{"compound": "monoclinic Zr5N2", "space_group": "#15", "method": "r²SCAN", "ΔE_f [eV/atom]": -1.2}
{"compound": "monoclinic LaAg(CO3)2", "space_group": "#15", "method": "r²SCAN+rVV10", "ΔE_f [eV/atom]": -2.0}
{"compound": "marcasite-type OsSb2", "lab value": "formation enthalpy -22.2 kJ/mol (powder, high-temperature direct synthesis calorimetry)", "method": "r²SCAN+rVV10", "ΔE_f [eV/atom]": -0.1}
{"compound": "monoclinic Mn9Co8CuAl18", "space_group": "#12", "method": "r²SCAN", "ΔE_f [eV/atom]": -0.4}
{"compound": "LuPt3B", "space_group": "P4mm", "system": "no spin", "method": "r²SCAN", "ΔE_f [eV/atom]": -1.0}
{"compound": "orthorhombic ZrOsSi", "space_group": "#62", "method": "r²SCAN", "ΔE_f [eV/atom]": -0.9}
{"compound": "NaPaO3", "space_group": "Pnma", "method": "r²SCAN+rVV10", "ΔE_f [eV/atom]": -3.3}
{"compound": "monoclinic KGdPdO3", "space_group": "#12", "method": "r²SCAN", "ΔE_f [eV/atom]": -2.2}
{"compound": "cubic Ti6PdSn", "space_group": "#200", "method": "r²SCAN", "ΔE_f [eV/atom]": -0.3}
{"compound": "rhombohedral Ta2Cr2C3", "space_group": "#166", "method": "r²SCAN", "ΔE_f [eV/atom]": -0.4}
{"compound": "tetragonal KLiF2", "space_group": "#129", "method": "r²SCAN", "ΔE_f [eV/atom]": -3.0}
{"compound": "Hg8Zn3RuTe12", "space_group": "P1", "system": "no spin", "method": "r²SCAN+rVV10", "ΔE_f [eV/atom]": -0.2}
{"compound": "tetragonal Cu2BeGeTe4", "space_group": "#121", "method": "HSE06+D3", "ΔE_f [eV/atom]": -0.2}
{"compound": "monoclinic Al8Te12S3", "space_group": "#15", "method": "r²SCAN+rVV10", "ΔE_f [eV/atom]": -0.6}
{"compound": "orthorhombic Sc3InS6", "space_group": "#43", "method": "r²SCAN+rVV10", "ΔE_f [eV/atom]": -1.8}
{"compound": "tetragonal Hg4CdGa2Te8", "space_group": "#119", "method": "r²SCAN+rVV10", "ΔE_f [eV/atom]": -0.3}